{"compound": "PbHfBa₂O₆", "space_group": "P4/mmm", "system": "+3% biaxial strain in the (001) plane", "method": "DFT-LDA", "volume [Å³/atom]": 15.4}
{"compound": "Heusler FeNi₂Si", "method": "GGA-PBE", "volume [Å³/atom]": 11.3}
{"compound": "tetragonal silver iodide", "space_group": "P4/nmm", "system": "+1.5% biaxial strain in the (001) plane", "method": "PBE+D3(BJ)", "volume [Å³/atom]": 30.3, "observed": "unstrained AgI (P6mm): volume 34.45 Å³/atom (diffraction)"}
{"compound": "Cu₂SrO₂", "space_group": "I4₁/amd", "method": "GGA-PBE", "volume [Å³/atom]": 15.2}
{"compound": "zincblende indium arsenide", "system": "+1.2% biaxial strain in the (111) plane", "method": "GGA-PBEsol", "volume [Å³/atom]": 28.7, "observed": "unstrained InAs (F-43m): volume 27.79 Å³/atom (diffraction)"}
{"compound": "InSc₅N₆", "space_group": "C2/m", "system": "+1.6% biaxial strain in the (001) plane", "method": "GGA-PBE", "lattice constant a [Å]": 16.95, "lattice constant b [Å]": 3.276, "lattice constant c [Å]": 5.541, "density [g/cm³]": 4.868, "mean distance to the nearest neighbour [Å]": 2.240, "shortest distance from N to its first shell of neighbours [Å]": 2.208}
{"compound": "Na4RuIrO6", "space_group": "C2", "system": "+1.5% uniaxial strain along [100]", "method": "HSE06@PBE", "largest spin moment on one atom [μB]": 1.524}
{"compound": "AlGaMgSe₄", "space_group": "I-4", "method": "r²SCAN", "mean electron effective mass [m_e]": 0.24}
{"compound": "CdFe2O4", "space_group": "I41/amd", "system": "+1.5% shear strain between [110] and [001]", "method": "r²SCAN", "largest spin moment on one atom [μB]": 4.081, "energy relative to the unstrained cell [meV/atom]": 0.602, "shear stress [GPa]": 1.055}
{"compound": "AlGaNAs", "space_group": "P3m1", "system": "+2% biaxial strain in the (0001) plane", "method": "GGA-PBEsol", "density of states within about 0.2 eV of the Fermi level [states/eV per atom]": 0.131, "energy relative to the unstrained cell [meV/atom]": 7.090, "mean in-plane stress, positive in tension [GPa]": 3.283}
{"compound": "ReBaO₃", "space_group": "P6₃/mmc", "method": "GGA-PBE", "formation energy [eV/atom]": -1.89}
{"compound": "VTiSr₂O₆", "space_group": "P4/mmm", "method": "GGA-PBEsol", "volume [Å³/atom]": 11.5}
{"compound": "NiFe₇", "space_group": "C2/m", "method": "EAM (force field)", "bulk modulus [GPa]": 186}
{"compound": "BiAsSeTe₂", "space_group": "R3m", "system": "on the lattice of BiSbSeTe2", "method": "HSE", "calculated smallest direct gap [eV]": 0.336}
{"compound": "rocksalt silicon carbide", "space_group": "Fm-3m", "system": "+3% biaxial strain in the (001) plane", "method": "non-SCC DFTB (tight binding)", "volume [Å³/atom]": 12.0, "observed": "unstrained SiC (R3m): volume 10.33 Å³/atom (diffraction)"}
{"compound": "ZnCuO₂", "space_group": "P-4m2", "method": "DFT-LDA", "density [g/cm³]": 6.099, "mean distance to the nearest neighbour [Å]": 1.916, "lattice constant a [Å]": 3.156, "mean distance from the Cu site to its 4 nearest neighbours [Å]": 1.917}
{"compound": "MoHfS₄", "space_group": "P-6m2", "method": "PBE+D3(BJ)", "volume [Å³/atom]": 19.2}
{"compound": "InBiF4", "space_group": "Cmmm", "method": "GGA-PBEsol", "bulk modulus [GPa]": 30}
{"compound": "hexagonal germanium dioxide", "method": "GGA-PBE", "calculated smallest direct gap [eV]": 3.182, "observed": "band gap 6.6 eV (hexagonal, quartz type)"}
{"compound": "HgZnSe2", "space_group": "P3m1", "system": "+1.5% shear strain between [11-20] and [1-100]", "method": "Stillinger-Weber (force field)", "remark": "without LO-TO splitting", "highest zone-center phonon frequency [cm-1]": 317}
{"compound": "GdNa₃I₆", "space_group": "C2", "method": "PBE+U", "net magnetic moment [μB/atom]": 0.70}
{"compound": "wurtzite lithium fluoride", "space_group": "P6₃mc", "system": "+1% biaxial strain in the (0001) plane", "method": "PBE0@PBE", "calculated smallest direct gap [eV]": 10.56, "observed": "unstrained LiF (Fm-3m): optical gap 12.6 eV (lowest exciton)"}
{"compound": "fcc iridium", "method": "GGA-PBE", "density of states within about 0.2 eV of the Fermi level [states/eV per atom]": 0.961, "mean Fermi velocity [10⁵ m/s]": 7.579, "shear modulus (Hill average) [GPa]": 219.5, "Young's modulus (Hill average) [GPa]": 544.9, "elastic constant C11 [GPa]": 585.0, "elastic constant C12 [GPa]": 233.5, "observed": "shear modulus 210 GPa (fcc), Young's modulus 517 GPa (polycrystal, annealed), C11 600 GPa (fcc, single crystal, 298 K), C12 242 GPa (single crystal, 300 K)"}
{"compound": "W₂CoFeO₈", "space_group": "P2", "method": "GGA-PBE", "formation energy [eV/atom]": -1.74}